kotulskite (PdTe): theory against experiment

Debye temperature. Calculations give 195.9 K with DFT (PBEsol), 184 K with optB88-vdW, 161.6 K with MACE-MPA-0 (machine-learned potential), 177.3 K with DFT (r2SCAN), 207.2 K with DFT-LDA, 104.5 K with SevenNet-0 (machine-learned potential), 171.6 K with BEEF-vdW and 197.1 K with PET-OMAD-S (machine-learned potential). In the lab it is 213 K (NiAs-type hexagonal, single crystal, calorimetric, low-temperature specific heat).

Volume. Calculations give 21.24 Å³/atom with HSE12, 21.23 Å³/atom with HISS, 21.74 Å³/atom with DFT (r2SCAN), 22.11 Å³/atom with SevenNet-l3i5 (machine-learned potential), 22.4 Å³/atom with MACE-MPA-0 (machine-learned potential), 22.64 Å³/atom with BEEF-vdW, 21.9 Å³/atom with PET-MAD-S 1.6 (machine-learned potential), 21.33 Å³/atom with hybrid DFT (HSE06), 22.11 Å³/atom with r2SCAN-L, 22.24 Å³/atom with SevenNet-0 (machine-learned potential), 22.07 Å³/atom with DFT (PBE), 22.04 Å³/atom with PET-OMat-S (machine-learned potential), 20.43 Å³/atom with DFT-LDA and 21.02 Å³/atom with DFT (PBEsol). In the lab it is 21.17 Å³/atom (diffraction).

Cohesive energy. Calculations give 3.84 eV/atom with r2SCAN+rVV10, 3.19 eV/atom with the RPA on formation and cohesion (on PBEsol's orbitals), 3.54 eV/atom with DFT (r2SCAN), 3.24 eV/atom with the RPA on formation and cohesion (on r2SCAN's orbitals) and 3.41 eV/atom with DFT (PBE). Experiment gives 626 kJ/mol, or 3.24 eV per atom (heats of formation).